tetragonal BaGa2In2 in I4/mmm, tetragonal, pressure: 4 GPa
functional: PBEsol
average volume per atom: 23.4 Å^3/atom

V2Ru3Ir3 in P-6m2
functional: LDA
density of states within about 0.2 eV of the Fermi energy: 1.182 states/eV per atom

tetragonal S4Sc3 in I4/mmm, tetragonal
functional: PBEsol
frequency of the lowest Γ-point optical mode (negative values denote imaginary frequencies): 142.6 cm^-1
basal-plane resistivity due to electron-phonon scattering at 300 K: 21.34 uOhm cm
phonon-limited electrical resistivity ρc at 300 K: 25.54 uOhm cm
electron-phonon interaction constant lambda: 0.249
electron mean free path λ (300 K): 10.08 nm

body-centered cubic V
functional: BLYP
average volume per atom: 13.9 Å^3/atom
experiment: volume 13.73 Å³/atom (diffraction)

rhombohedral Br3KSn in R3c, rhombohedral
functional: HSE06
hole effective mass mh* harmonically averaged over directions: 0.488 mₑ
modulus of rigidity (Hill average): 2.63 GPa
Hill-averaged Young's modulus: 6.57 GPa
elastic modulus C11: 9.51 GPa
elastic modulus C12: 4.53 GPa
elastic modulus C13: 2.35 GPa

BeCd2ZnTe4 in R3m
functional: PET-MAD-S 1.6 (machine-learned potential)
bulk modulus: 43 GPa

orthorhombic GeIn2O7Si in Imma, orthorhombic
functional: r2SCAN+D3(BJ)-ATM
mean electronic dielectric constant ε∞: 4.075
static refractive index n(0) averaged over directions: 2.019

trigonal F6LiRu in P312, trigonal, +2% biaxial strain parallel to (11-20)
functional: BLYP
magnetic moment per atom: 0.38 μB per atom

cubic AgMgPt6 in Fm-3m, cubic
functional: SG4
average volume per atom: 15.1 Å^3/atom

rhombohedral InNaS2 in R3m, rhombohedral
functional: PBEsol
ε(0): 14.6

BaAgZn2Ga in Imm2, at 2 GPa
functional: LDA
density of states within about 0.2 eV of the Fermi energy: 0.505 states/eV per atom

zinc-blende AlP, -0.8% biaxial strain parallel to (111)
functional: r2SCAN
average volume per atom: 20.2 Å^3/atom